C9H6N2O2S (P-1): calculated and measured properties

Volume
- calculated, r²SCAN+rVV10: 10.47 Å³/atom
- expt.: 11.22 Å³/atom (293 K, diffraction)